Simulation summary

1. HfMo₂TiO₈ (space group P2/m), under uniaxial strain of +1.5% in the [001] direction, other dimensions fixed: DFT (r2SCAN) computed band gap 0.0 eV
2. Al₅As₂Sb₃ (space group I4̄m2), +1.5% biaxial strain in (001), no Poisson relaxation: SevenNet-l3i5 (machine-learned potential) lowest optical phonon at the zone centre (negative if imaginary) 48.70 cm⁻¹
3. Hf2CAl (space group Imm2): MACE-MPA-0 (machine-learned potential) volume 16 Å³ per atom
4. CdHgSSe (space group R3m): DFT (PBE) volume 28 Å³ per atom
5. InAlPBi (space group R3m), -4.5% biaxial strain in the (0001) plane, other dimensions held: DFT (PBE) density of states within about 0.2 eV of the Fermi level 0.032 states/eV per atom
6. HfSnS₄ (space group P3m1), [11̄00], [112̄0] shear strain component = +1.5%: GW (G₀W₀@PBE) computed smallest direct gap 2.595 eV
7. Ge₂TeSe (space group P4/mmm): r2SCAN+rVV10 energy of formation -0.1 eV per atom
8. Na₄AsI (space group I4/mmm): PET-OMAD-S (machine-learned potential) energy of formation -0.5 eV per atom
9. SiGe (space group R3m), biaxially strained by +0.5% in the (0001) plane: PET-MAD-S 1.6 (machine-learned potential) lowest optical phonon at the zone centre (negative if imaginary) 99.50 cm⁻¹
10. WO₂ (space group R3m): rVV10 volume 12 Å³ per atom [expt.: WO2 (P21/c): volume 11.09 Å³/atom (diffraction)]
11. MnP-type FeAs: DFT (PBEsol) density of states within about 0.4 eV of the Fermi level 0.620 states/eV per atom, largest spin moment on one atom 1.100 μB [expt.: ordered moment 0.5 μB (orthorhombic MnP-type, powder, for Fe, 12 K, neutron diffraction)]
12. TaVN2 (space group Imm2): DFT (PBE) lattice constant a 2.876 Å, lattice constant b 11.13 Å, lattice constant c 4.941 Å, density 10.91 g/cm³, mean distance to the nearest neighbour 2.127 Å, shortest distance from V to its first shell of neighbours 2.129 Å
13. B2 LiPd: DFT (r2SCAN) (remark: doubtful) mean Fermi velocity 8.547 10⁵ m/s
14. V2TaMoO8 (space group Cmmm), -1.5% uniaxial strain along [100]: DFT (PBE) net moment 0.4 μB per atom
15. InGaSe3 (space group R3c): DFT (PBE) density 5.709 g/cm³, mean distance to the nearest neighbour 2.576 Å, lattice constant a 6.806 Å, lattice constant c 18.34 Å, mean distance from the Se site to its 4 nearest neighbours 2.734 Å
16. Eu₃Pd₁₃B₂ (space group P6/mmm): PBE+U lattice constant a 5.522 Å, lattice constant c 12.03 Å
17. NbN (space group I4₁md): DFT (PBEsol) shear modulus (Hill average) 249.8 GPa, Young's modulus (Hill average) 601.7 GPa, elastic constant C11 732.6 GPa, elastic constant C12 158.6 GPa, elastic constant C13 154.9 GPa [expt.: NbN (hexagonal epsilon-NbN, P63/mmc): shear modulus 200.5 GPa (ceramic, 300 K, ultrasonic interferometry); NbN (ε, hexagonal, P63/mmc): Young's modulus 480 GPa]
18. In₂GaP₃ (space group P3m1): PBEsol+D3 (remark: doubtful: it includes the strain energy of another functional's geometry) energy of formation -0.2 eV per atom
19. KCaI3 (space group P4/mbm): PW91 computed smallest direct gap 3.768 eV
20. ThRu₂Ge₂ (space group I4/mmm), -0.8% axial strain in the [110] direction: PET-OMat-S (machine-learned potential) volume 18 Å³ per atom
21. ZrTi3O8 (space group Immm): rigid-ion Morse (force field) volume 11 Å³ per atom
22. Sr₂ZrVO₆ (space group P4/mmm), +4.5% biaxial strain in (001), no Poisson relaxation: hybrid DFT (HSE06) (remark: doubtful: the run may have ended in a false, metastable or unconverged electronic or spin state) largest spin moment on one atom 0.954 μB
23. ZnPbS₂ (space group P4mm): DFT (r2SCAN) computed band gap 0.0 eV
24. K2GeO3 (space group C2/c): mBJ mean electron mass 0.78 electron masses